When the (11-20) surface of Na2TaVSe4 in P-6m2 (8.6 Å film) is calculated with optPBE-vdW, the theoretical energy band gap is 0.00 eV.
When Sn3GeSi9C in Cm is calculated with HSE06, the Ge4Si9C–Sn4Si9C mixing energy (Cm endmembers as reference) is 7.717 meV per atom.
When GaAl6BN8 in P-4m2 is calculated with HSE06, the theoretical max. energy gap near EF is 4.467 eV and the theoretical occupied-unoccupied gap is 4.467 eV.
We ran PBEsol+SOC on the (100) surface of Ir2CoZn in I-4m2 (3.7 Å film) and found that its workfunction is 4.29 eV.
When TlPbBr3 (thallium lead bromide) in Cmcm is calculated with r2SCAN, the formation energy from the elements is -1.16 eV atom⁻¹.
When Ta5W3 in P4/mmm is calculated with HSE06, the theoretical energy band gap is 0.00 eV.
We ran r2SCAN+D3(BJ)-ATM on the Ca-Au-In-Ga compound Ca2Au3InGa4 in P-4m2 and found that its density of electronic states g(E) within roughly 0.4 eV on either side of the Fermi level is 0.394 states/eV per atom.
We ran r2SCAN+SOC on the (100) surface plane of Rh3BSn in P4/mbm (11.4 Å film) (remark: doubtful: it includes the strain energy of another functional's geometry) and found that its E_surf is 1.74 J m-2.
We ran HISS on Ba2WO5 (barium tungsten oxide) in Pnma and found that its theoretical max. energy gap near EF is 5.134 eV and its theoretical occupied-unoccupied gap is 5.134 eV. When it is measured, the band gap is 3.9 eV (powder, UV-vis diffuse reflectance).
When a sheet of NiRe2O8 in P-3m1 (1 layer) is calculated with r2SCAN+rVV10, the theoretical energy band gap is 2.96 eV.
We ran PBEsol on the (11-20) surface plane of BaSrCuGe (barium strontium copper germanide) in R3m (6.5 Å film) and found that its E_surf is 0.63 J m-2.
We ran MS-PBEl on a freestanding sheet of ZrTe2 (zirconium ditelluride) in R-3m (1 layer) and found that its density of electronic states g(E) within roughly 0.2 eV on either side of the Fermi level is 0.286 states/eV per atom.